{"compound": "Ti5Si3C", "space_group": "P63/mcm", "system": "neutral C-on-Si antisite, 36-atom cell", "method": "AM05", "mean density of states in a window of roughly ±0.4 eV centred on EF [states/eV per atom]": 0.542}
{"compound": "Pt", "method": "r²SCAN", "remark": "doubtful", "mean density of states in a window of roughly ±0.4 eV centred on EF [states/eV per atom]": 1.509}
{"compound": "ZrAgCu4", "space_group": "F-43m", "system": "neutral Cu-on-Zr antisite, 24-atom cell", "method": "GGA-PBEsol", "mean density of states in a window of roughly ±0.4 eV centred on EF [states/eV per atom]": 0.476}
{"compound": "CoNiSi2", "space_group": "P21, #4", "system": "point defect Ni_Co (q = 0), 32-atom cell", "method": "GGA-PBE", "mean density of states in a window of roughly ±0.4 eV centred on EF [states/eV per atom]": 0.362}
{"compound": "In5N2P3", "space_group": "Cm", "system": "Pb substituting for In (site 4 of 5), 1 in 15", "method": "r²SCAN", "mean density of states in a window of roughly ±0.4 eV centred on EF [states/eV per atom]": 0.088}
{"compound": "BaGa2", "space_group": "P4/nmm", "system": "Sn substituting for Ga (site 2 of 2), 1 in 16", "method": "r2SCAN+D3(BJ)-ATM+SOC", "mean density of states in a window of roughly ±0.4 eV centred on EF [states/eV per atom]": 0.261}
{"compound": "AuCu2Sn3", "space_group": "Cm", "system": "Pb substituting for Sn (site 6 of 6), 5.56% Pb", "method": "GGA-PBEsol", "mean density of states in a window of roughly ±0.4 eV centred on EF [states/eV per atom]": 0.380}
{"compound": "NbC", "space_group": "F-43m, #216", "system": "point defect Ga_Nb, 1 in 16", "method": "GGA-PBE", "mean density of states in a window of roughly ±0.4 eV centred on EF [states/eV per atom]": 0.490}
{"compound": "Co2FeSi", "space_group": "Fm-3m", "system": "neutral Co vacancy, 32-atom cell", "method": "LDA", "remark": "doubtful", "mean density of states in a window of roughly ±0.4 eV centred on EF [states/eV per atom]": 0.851, "spin polarisation of the electronic states near the Fermi level [%]": -46.37}
{"compound": "HfZrCN", "space_group": "R3m, #160", "system": "point defect Hf_i (q = 0), 28-atom cell", "method": "GGA-PBEsol", "mean density of states in a window of roughly ±0.4 eV centred on EF [states/eV per atom]": 0.270}
{"compound": "CaF2-type NiSi2", "method": "r²SCAN", "remark": "doubtful", "mean density of states in a window of roughly ±0.4 eV centred on EF [states/eV per atom]": 0.286}
{"compound": "Ti2NbMoN4", "space_group": "P-3m1, #164", "system": "point defect Sb_Mo, 1 in 4", "method": "r²SCAN", "mean density of states in a window of roughly ±0.4 eV centred on EF [states/eV per atom]": 0.526}
{"compound": "LaFeNi4", "space_group": "P-6m2", "method": "LDA", "mean density of states in a window of roughly ±0.4 eV centred on EF [states/eV per atom]": 1.054, "spin polarisation of the electronic states near the Fermi level [%]": -50.48, "largest atomic spin magnetic moment [μ_B]": 2.655, "expt.": "LaFeNi4 (alloy, P6/mmm): ordered moment = 2.11 μB (for Fe, 20 K, neutron powder diffraction)"}
{"compound": "ZrPtSe3Te", "space_group": "P3m1, #156", "system": "point defect V_Se (q = 0) (site 2 of 3), 24-atom cell", "method": "rev-vdW-DF2", "mean density of states in a window of roughly ±0.4 eV centred on EF [states/eV per atom]": 0.305}
{"compound": "GeSiC", "space_group": "P3m1", "system": "neutral Si-on-C antisite (next to 1 Ge and 3 Si), 24-atom cell", "method": "GFN1-xTB (tight binding)", "mean density of states in a window of roughly ±0.4 eV centred on EF [states/eV per atom]": 0.117}
{"compound": "CaCdPb", "space_group": "P-62m, #189", "method": "r²SCAN", "mean density of states in a window of roughly ±0.4 eV centred on EF [states/eV per atom]": 0.173}